DFT results

PBEsol run on PtCu3Al4 (space group P4/mmm) finished: cell volume per atom = 13 Å3/atom
r2SCAN run on CdHg₂Zn₂Se₅ (space group I4̄m2) finished: formation energy = -0.6 eV per atom
vdW-DF2 run on InSc₃SeTe₅ (space group R3m) (remark: doubtful: the gap is so narrow that the bands may be inverted) finished: electron band mass = 0.53 mₑ
PBEsol run on monoclinic fergusonite LuNbO₄, +1.6% uniaxial strain along [100] finished: ε(0) = 22 [experiment: unstrained LuNbO4 (C2/c): static permittivity 17.4 (ceramic, microwave frequency (GHz))]
vdW-DF3-opt1 run on ZrSn2O6 (space group P-31m) finished: Hill shear modulus = 94.55 GPa, E_VRH = 243.5 GPa, elastic constant C11 = 334.9 GPa, elastic constant C12 = 154.1 GPa, elastic constant C13 = 141.4 GPa
r2SCAN run on kesterite Ag₂ZnSiS₄ finished: lowest optical-branch frequency at the BZ center (negative for an imaginary mode) = 32.14 cm-1
PBEsol run on Cd2YSi2 (space group I4/mmm) finished: B0 = 82 GPa
PBEsol run on ZrPtRuZn (space group F4̄3m) finished: formation energy = -0.6 eV per atom
PBEsol run on Sc₂Co₂Al (space group Immm) finished: formation energy = -0.5 eV per atom
HSE06+D3(BJ) run on BSF (space group P3m1) finished: theoretical bandgap energy = 5.0 eV
r2SCAN run on Ga₄BP₅ (space group R3m) finished: harmonic mean of the directional hole effective masses = 0.233 mₑ
r²SCAN+D3(BJ) run on MgAl₂O₄ spinel, -1.2% uniaxial strain along [111] finished: lowest optical-branch frequency at the BZ center (negative for an imaginary mode) = 264.2 cm-1, direction-averaged optical dielectric constant = 2.893, n_avg (long-wavelength limit, mean over directions) = 1.701, birefringence Δn (ne − no) = -0.006 [experiment: unstrained MgAl2O4 (Fd-3m): electronic permittivity 2.77 (300 K, infrared reflectance), refractive index 1.712 (powder, at 589 nm, grain immersion in white light)]